First-principles data

As measured, Cu1 Se2 Tl1 (I-42d) has a volume of 24.81 Å³/atom (diffraction). Calculations on Cu1 Se2 Tl1 (space group #115) with r2SCAN+rVV10 yield a volume of 25.3 Å³/atom. With r²SCAN, we obtain for Fe1 P1 S1 (space group #14) a formation energy of -0.38 eV/atom. Calculations on ScTe (space group P63/mmc) with PBEsol yield a phonon-limited resistivity at 300 K of 65.1 μΩ cm. With r2SCAN+rVV10, we obtain for C2 Lu2 Te1 (space group #12) a width of the hyperbolic range of photon energy of 1.00 eV, a chroma C* of 12, a lightness L* of 61, a redness a* of 5, a yellowness b* of 11 and a least plasma energy over polarisations of 2.26 eV. With r2SCAN+rVV10, for the best-conducting or the mean polarisation, we obtain for Pt1 Si1 Y1 (space group #62) (remark: above a zero of ε1 at 1.73 eV that is too damped to count) an energy of the lowest plasmon for the best-conducting or the mean polarisation of 16.47 eV. With HSE06, we obtain for Na1 P1 Pd1 S4 (space group #140) a theoretical least direct gap of 2.56 eV. With r²SCAN, we obtain for SrIn4 (space group Imma) a share of sunlight that a flat surface absorbs of 22 %, a plasmonic quality −ε1/ε2 at 350 nm of 1.33, a reflectance at 350 nm of 69 %, a transmittance of daylight through a film 10 nm thick of 21 % and a contrast of the reflectance between polarisations at 350 nm of 18 points. Measurements on InTe (I4/mcm) find a band gap of 0.22 eV (polycrystal, optical absorption). Calculations on InTe (space group C2/m) with HSE06 yield a theoretical least direct gap of 1.45 eV. Calculations on B2 Ir1 Mo1 (space group #44) with r2SCAN+rVV10 yield a net magnetic moment of 0.00 μB/atom. With r2SCAN+rVV10, we obtain for RbCl5 (space group I4/mmm) a formation energy of -0.83 eV/atom. With r2SCAN+rVV10, we obtain for PdPtP4 (space group P21/c) a static dielectric constant of 20.7. Calculations on Y3Sc2In3 (space group P63/mcm) with r2SCAN, from the Fermi surface yield a mean plasma frequency of 1.48 eV. With r²SCAN, we obtain for KCuAu2S2 (space group P21/m) a formation energy of -0.53 eV/atom. Calculations on LiZn2ScO4 (space group R-3m) with HSE06 yield a theoretical least direct gap of 4.07 eV, a density of 4.63 g/cm³ and an energy above competing phases of 52 meV/atom. Calculations on Tc2Rh3 (space group R-3m) with r²SCAN yield a formation energy of -0.09 eV/atom. With r²SCAN, we obtain for Bi1 Hf2 S1 (space group #187) a density of 12.10 g/cm³, a cohesive energy of 5.24 eV/atom and a states at Fermi level of 0.455 per eV per atom.